[r²SCAN] Al3 As1 P2 in Imm2, no. 44, -0.8% (001) biaxial strain: strain-induced change in total energy = 1.161 meV atom⁻¹, half-trace of the in-plane stress tensor (compression negative) = -1.095 GPa
[HSE] B1 Br2 K1 Mg1 O3 Zn1 in R3, no. 146: calculated bandgap = 5.5 eV
[EAM (force field)] Mo3 Ta2 Ti1 in Cmm2, no. 35: cell volume per atom = 17 A^3/atom
[r²SCAN] MgInGa4S8 in F-43m, -1% uniaxial strain along [111]: lowest optical phonon frequency at Γ (imaginary shown as negative) = 69.34 cm-1
[PET-OMAD-S (machine-learned potential)] Ba1 Ca1 H2 N2 in I4₁md, no. 109 (remark: doubtful: the cell and its end members may not have kept one structure): energy of mixing ΔE_mix (reference states: BaHN and CaHN, both in space group I4mm) = 61.99 meV atom⁻¹
[HSE] C1 Ga1 W2 in R3m, no. 160, +2.4% (0001) biaxial strain: lowest optical phonon frequency at Γ (imaginary shown as negative) = 114.3 cm-1
[GGA-PBEsol] CaCu2Ag2 in I4/mmm: bulk modulus = 81 GPa
[GGA-PBEsol] S2 Te1 Zn3 in I2₁2₁2₁, no. 24, (001) plane strained biaxially by +3%, remaining dimensions unchanged: lowest optical phonon frequency at Γ (imaginary shown as negative) = 48.41 cm-1
[HSE06+D3] MgTe in P4/nmm: calculated smallest valence-to-conduction band gap at the same k-point = 2.664 eV [experimental value: MgTe (F-43m): band gap = 3.5 eV (quoted in the Experimental column of Table 1)]
[r2SCAN+SOC] Ag3 Se1 Te5 Tl3 in Cm, no. 8 (remark: doubtful: it includes the strain energy of another functional's geometry): E_form = -0.1 eV atom⁻¹
[AFQMC] PbBrI in C2/m: E_coh per atom = 2.932 eV atom⁻¹
[GGA-PBEsol] In1 Pd2 W1 in P4/mmm, no. 123: density of states within about 0.2 eV of the Fermi energy = 0.618 states/eV per atom, G_Hill = 70.30 GPa, isotropic Young's modulus in the Voigt–Reuss–Hill (VRH) scheme = 187.7 GPa, elastic constant C11 = 314.1 GPa, elastic constant C12 = 111.3 GPa, elastic constant C13 = 151.4 GPa
[SevenNet-l3i5 (machine-learned potential)] Cd1 O3 Sn1 Zn1 in P-3m1, no. 164: elastic constant C44 = 24.69 GPa, ν_VRH = 0.426, longitudinal wave velocity of the polycrystalline aggregate = 4.647 km s⁻¹, transverse elastic wave velocity in the polycrystal = 1.670 km s⁻¹, Debye temperature ΘD from the average sound velocity = 238.5 K
[GGA-PBEsol] Hf3 O8 Zr1 in Pm, no. 6: εs = 26
[r²SCAN] Al1 Au1 S2 in I-42d, no. 122: theoretical density = 5.742 g/cm³, average nearest-neighbor distance = 2.327 Å, unit-cell parameter a = 5.621 Å, unit-cell parameter c = 10.55 Å, mean distance between the gold site and the 4 closest atoms = 2.520 Å
[GGA-PBEsol] Co1 Ru1 W6 in Pm-3, no. 200: lowest optical phonon frequency at Γ (imaginary shown as negative) = 77.55 cm-1
[HSE] Ag1 Li1 O4 Sr2 in P4/mmm, no. 123, +3% uniaxial strain parallel to [001]: calculated bandgap = 2.3 eV
[r²SCAN] Al3 In1 N4 in R3m, no. 160, +1.2% (0001) biaxial strain: strain-induced change in total energy = 4.131 meV atom⁻¹, half-trace of the in-plane stress tensor (compression negative) = 4.856 GPa
[r²SCAN] Al7 Cu1 in C2/m, no. 12: room-temperature resistivity = 5 μΩ-cm
[r2SCAN+rVV10] Mo2 Se2 Te4 W1 in P-6m2, no. 187 (remark: without LO-TO splitting): ω_max(Γ) = 297 cm-1
[vdW-DF2] Al2 Cu1 Ru1 in Cmmm, no. 65: calculated bandgap = 0.0 eV
[r²SCAN] Ta2GaC in R-3m: basal-plane ρλ = 10.44 10⁻¹⁶ Ω m², ρλ product along [001] = 12.37 10⁻¹⁶ Ω m², total energy with respect to the R3m structure = 110.8 meV atom⁻¹
[LDA] Hf2InC in R3m (remark: doubtful: it includes the strain energy of another functional's geometry): E_form = -0.8 eV atom⁻¹
[HSE] TaS in P-6m2: calculated bandgap = 0.0 eV